CoNiCuAl2 (P3m1) by PBEsol → E_form -0.3 eV per atom
cubic Fr2MoAuI6 (Fm-3m) by HSE06 → E_form -0.8 eV per atom
Cs3TeO4F (P-43m) by SevenNet-l3i5+D3(BJ) (machine-learned potential) → E_form -1.8 eV per atom
trigonal BaSrCu2P2 (P-3m1) by r²SCAN → E_form -0.9 eV per atom
zinc-blende AlAs (F-43m) by r²SCAN+D3(BJ) (remark: doubtful: it includes the strain energy of another functional's geometry) → E_form -0.6 eV per atom; vs observed: formation enthalpy = -120 kJ/mol (298 K, thermochemical tables)
hexagonal ScPtGa (P-62m) by HSE06 → E_form -1.2 eV per atom
tetragonal Pd2Si (I4/mmm) by PET-OMAD-S (machine-learned potential) → E_form -0.6 eV per atom; vs observed: Pd2Si (P-62m): formation enthalpy = -240 kJ/mol (298 K)
tetragonal Ta5Mo3 (P4/mmm) by MACE-MPA-0 (machine-learned potential) → E_form -0.2 eV per atom
ZrSiC2 (P3m1) by r²SCAN → E_form -0.1 eV per atom
monoclinic AlInSi2S6 (Cm) by r²SCAN+D3(BJ) → E_form -0.8 eV per atom
tetragonal LaSc2Zn (P4/mmm) by MS-PBEl → E_form -0.2 eV per atom
tetragonal AgCuIn2Te4 (I-42m) by r²SCAN → E_form -0.4 eV per atom
Na2AuCl (Fm-3m) by HSE06 → E_form -0.8 eV per atom
trigonal TiSi2C3 (P3m1) by LDA (remark: doubtful: it includes the strain energy of another functional's geometry) → E_form -0.1 eV per atom
tetragonal EuPtSn2Si (I4mm) by r²SCAN → E_form -0.7 eV per atom
rhombohedral Ti2N (R-3m) by PET-OMat-S (machine-learned potential) → E_form -1.3 eV per atom; vs observed: Ti2N (P42/mnm): formation enthalpy = -397.4 kJ/mol (handbook value quoted as experimental)